{"formula": "GaCuCOCl₄", "sg": "P1̄", "xc": "hybrid DFT (HSE06)", "computed E_gap [eV]": 5.12}
{"formula": "CuAl2Si2As5", "sg": "P1", "case": "(702) surface", "xc": "DFT (r2SCAN)", "remark": "may be polar", "surface formation energy [J m-2]": 0.83}
{"formula": "RhAlO₃", "sg": "P6₃/mmc", "case": "temperature: 300", "xc": "DFT (r2SCAN)", "r2SCAN Boltzmann-transport lattice thermal conductivity κl along the best-conducting direction at room temperature [W/m·K]": 129.36, "κL (avg., isotopically pure, 300 K, r2SCAN-BTE) [W/m·K]": 99.62, "four-phonon scattering rate of heat-carrying phonons normalized to their total rate at room temperature (Boltzmann equation, r2SCAN functional) [%]": 1.9, "cutoff MFP giving half of the total lattice thermal conductivity at room temperature by the BTE with the r2SCAN meta-GGA [nm]": 107.4, "lattice contribution to the thermal conductivity along a at room temperature (Boltzmann transport, r2SCAN functional) [W/m·K]": 129.36, "κL along b at room temperature (r2SCAN, phonon BTE) [W/m·K]": 129.36}
{"formula": "HfLu₂O₅", "sg": "Cmc2₁", "xc": "PBE0", "computed minimum direct band gap [eV]": 6.65, "calculated density [g/cm^3]": 8.47}
{"formula": "TiWC2", "sg": "R-3m", "xc": "DFT (r2SCAN)", "mean atomic volume [Å³ per atom]": 10.2}
{"formula": "NbAlNa₂O₅", "sg": "Ima2", "case": "(010) facet", "xc": "DFT (r2SCAN)", "surface formation energy [J m-2]": 1.18}
{"formula": "MgSnN2", "sg": "R-3m", "xc": "hybrid DFT (HSE06)", "computed minimum direct band gap [eV]": 3.42, "bandgap calculated with spin–orbit coupling (SOC) [eV]": 3.17, "lab value": "MgSnN2 (alloy, Fm-3m): band gap 2.3 eV"}
{"formula": "W₂LuCsO₈", "sg": "P3̄m1", "xc": "DFT (r2SCAN)", "computed E_gap [eV]": 5.16}